{"compound": "Mn5Te6", "space_group": "R-3", "method": "HSE", "remark": "doubtful: it relaxed to a cell whose proportions differ from the given one's by over 8%", "density of states N(E) averaged over approximately EF ± 0.4 eV [states/eV per atom]": 0.350, "electron spin polarization in an energy window around EF [%]": 98.47, "highest spin moment of any atom [Bohr magnetons]": 4.628}
{"compound": "Mg2ZnBN3", "space_group": "P63/mmc", "system": "neutral B vacancy, 42-atom cell", "method": "r²SCAN", "net magnetic moment of the simulation cell (spin only) [Bohr magnetons]": 1, "highest spin moment of any atom [Bohr magnetons]": 0.273}
{"compound": "ClO3Tl(11-20) slab", "space_group": "R3m", "system": "slab thickness = 6.0 Å", "method": "HSEsol", "remark": "doubtful: it includes the strain energy of another functional's geometry", "surface energy γ [J/m²]": 0.11}
{"compound": "LaAuAsH", "space_group": "P3m1", "system": "(11-20) surface, 10.8 Å film", "method": "sX-LDA", "IP [eV]": 4.44}
{"compound": "Sn2SrZn(010) slab", "space_group": "P2_1/m", "system": "slab thickness = 4.5 Å", "method": "WC", "remark": "doubtful", "density of states N(E) averaged over approximately EF ± 0.2 eV [states/eV per atom]": 0.725}
{"compound": "TmAuSn", "space_group": "F-43m", "method": "r²SCAN", "volume [A^3/atom]": 25.1, "lab value": "volume 23.86 Å³/atom (diffraction)"}
{"compound": "Nb2WMo", "space_group": "F-43m", "method": "SevenNet-0 (machine-learned potential)", "volume [A^3/atom]": 17.0}
{"compound": "AlCoNb", "space_group": "Amm2", "system": "point defect Co_{Al} (q = 0) (next to 4 Al, 2 Co and 6 Nb), 36-atom supercell, referenced to the pure elements", "method": "GGA-PBEsol", "formation energy [eV]": 0.52}